{"formula": "Mn4MoTa", "sg": "F-43m", "xc": "r2SCAN + SOC", "magnetocrystalline anisotropy coefficient [MJ/m³]": 3.33, "magneto-crystalline anisotropy energy E_MCA [meV per magnetic atom]": 0.44}
{"formula": "chalcopyrite AlCuSe2", "case": "on the r2SCAN structure", "xc": "G0W0 and the Wannier-Mott model, for the lowest exciton, which may be dark or indirect", "remark": "with the binding by the Wannier–Mott model", "theoretical E_g,opt [eV]": 2.41, "measured": "band gap 2.5 eV (optical absorption and thermoreflectance)"}
{"formula": "Rb3OsO6H2", "sg": "P21/m", "case": "Mössbauer signal from 189Os nuclei", "xc": "r2SCAN", "Mössbauer quadrupole coupling of osmium [mm/s]": -9.01, "electric field gradient V_zz at Os [×10²¹ V/m²]": -12.6, "electric field gradient asymmetry η at the osmium nucleus": 0.62}
{"formula": "a-Ga24Sb9Se67", "xc": "r2SCAN+rVV10", "⟨CN⟩": 2.835}
{"formula": "Bi2O2S", "sg": "Pnnm", "xc": "r2SCAN", "one-dimensional r.m.s. amplitude of vibration of bismuth atoms at 298 K [Å]": 0.105, "one-dimensional r.m.s. amplitude of vibration of oxygen atoms at 298 K [Å]": 0.091, "one-dimensional r.m.s. amplitude of vibration of sulfur atoms at 298 K [Å]": 0.140}
{"formula": "V(C4O4)(OH)·3H2O", "sg": "P-1", "xc": "r2SCAN + SOC", "magnetocrystalline anisotropy coefficient [MJ/m³]": 0.0054, "magneto-crystalline anisotropy energy E_MCA [meV per magnetic atom]": 0.0063}
{"formula": "rutile SnO2", "sg": "P42/mnm", "case": "Nb on Sn's site", "xc": "HSE06", "remark": "further charges may be stable", "transition level ε(+/0) measured from the VBM [eV]": 2.81}
{"formula": "Cu3Hf3S8", "sg": "R-3m", "xc": "HSE06", "theoretical band gap E_g [eV]": 0.79}
{"formula": "NbDySr2O6", "sg": "P21/c", "case": "V(Dy)", "xc": "r2SCAN with HSE06 band edges", "remark": "4f levels left out", "transition level ε(+/0) measured from the VBM [eV]": 1.44, "transition level ε(+/0) measured down from the CBM [eV]": 3.43}
{"formula": "Nb2IrB2", "sg": "Immm", "xc": "r2SCAN", "electric field gradient V_zz at Ir [×10²¹ V/m²]": 9.79, "electric field gradient asymmetry η at the iridium nucleus": 0.27}
{"formula": "CrKRb2H6", "sg": "Fm-3m", "xc": "r2SCAN + SOC", "orbital moment μ_L of Cr with magnetisation parallel to [1 1 −1] [μ_B]": -0.016, "orbital moment μ_L of Cr with magnetisation parallel to [1 −1 0] [μ_B]": -0.016}
{"formula": "TiFeIr4Zn2", "sg": "P4/mmm", "xc": "r2SCAN", "electric field gradient V_zz at Ir [×10²¹ V/m²]": -3.03, "electric field gradient asymmetry η at the iridium nucleus": 0.24, "Ir quadrupolar coupling magnitude [MHz]": 59.8, "Ir NQR frequency ν_NQR (highest line) [MHz]": 30.2}
{"formula": "Ga3Au2Mg3", "sg": "Cmcm", "case": "Mössbauer signal from 197Au nuclei", "xc": "r2SCAN", "electric quadrupole splitting at the gold nucleus [mm/s]": 1.86, "electric field gradient V_zz at Au [×10²¹ V/m²]": 17.2, "electric field gradient asymmetry η at the gold nucleus": 0.34}
{"formula": "ScAuSrSe3", "sg": "P21/m", "case": "Mössbauer signal from 197Au nuclei", "xc": "r2SCAN", "electric quadrupole splitting at the gold nucleus [mm/s]": 1.83, "electric field gradient V_zz at Au [×10²¹ V/m²]": 17.3, "electric field gradient asymmetry η at the gold nucleus": 0.08}
{"formula": "SnAu2BaSb", "sg": "I-4m2", "xc": "r2SCAN+rVV10", "Au quadrupolar coupling magnitude [MHz]": 169, "Au NQR frequency ν_NQR (highest line) [MHz]": 85.4}
{"formula": "CdAu2Ca5", "sg": "I4/mcm", "case": "Mössbauer signal from 197Au nuclei", "xc": "r2SCAN", "electric quadrupole splitting at the gold nucleus [mm/s]": -1.13, "electric field gradient V_zz at Au [×10²¹ V/m²]": -10.7, "electric field gradient asymmetry η at the gold nucleus": 0.07}
{"formula": "FeCuSe2", "sg": "P-42m", "xc": "r2SCAN + SOC", "Fe orbital moment for magnetization along the c axis [μ_B]": 0.069, "orbital moment per Fe atom (M ∥ a) [μ_B]": 0.070}
{"formula": "IrTe2Br", "sg": "R3m", "xc": "r2SCAN+rVV10", "electric field gradient V_zz at Ir [×10²¹ V/m²]": 18.3, "electric field gradient asymmetry η at the iridium nucleus": 0.00, "Ir quadrupolar coupling magnitude [MHz]": 362, "Ir NQR frequency ν_NQR (highest line) [MHz]": 181}
{"formula": "La4NiZn", "sg": "P21/m", "xc": "r2SCAN", "Zn quadrupolar coupling magnitude [MHz]": 9.33, "Zn NQR frequency ν_NQR (highest line) [MHz]": 2.74}
{"formula": "Ac2ErHoO6", "sg": "P21/c", "xc": "r2SCAN", "remark": "4f levels left out", "spin-orbit-corrected formation energy per atom [eV/atom]": -3.796}
{"formula": "Co3MnTe4", "sg": "P-43m", "xc": "r2SCAN + SOC", "magnetocrystalline anisotropy coefficient [MJ/m³]": 0.13, "magneto-crystalline anisotropy energy E_MCA [meV per magnetic atom]": 0.042}
{"formula": "TiN(001) deposited on MoN-ended MoN(11−20)", "xc": "r2SCAN+rVV10", "remark": "the work of adhesion missed its lab check", "W_sep [J/m²]": 3.21, "W_ad (capped at 2γ_metal) [J/m²]": 2.88, "Young–Dupré contact angle [deg]": 0}
{"formula": "RuPd4", "sg": "I4/m", "xc": "r2SCAN + SOC", "magnetocrystalline anisotropy coefficient [MJ/m³]": 0.63, "magneto-crystalline anisotropy energy E_MCA [meV per magnetic atom]": 0.29}
{"formula": "Al3IrY10", "sg": "P63/mmc", "case": "Mössbauer signal from 193Ir nuclei", "xc": "r2SCAN", "electric quadrupole splitting at the iridium nucleus [mm/s]": 6.16, "electric field gradient V_zz at Ir [×10²¹ V/m²]": 40.0, "electric field gradient asymmetry η at the iridium nucleus": 0.00}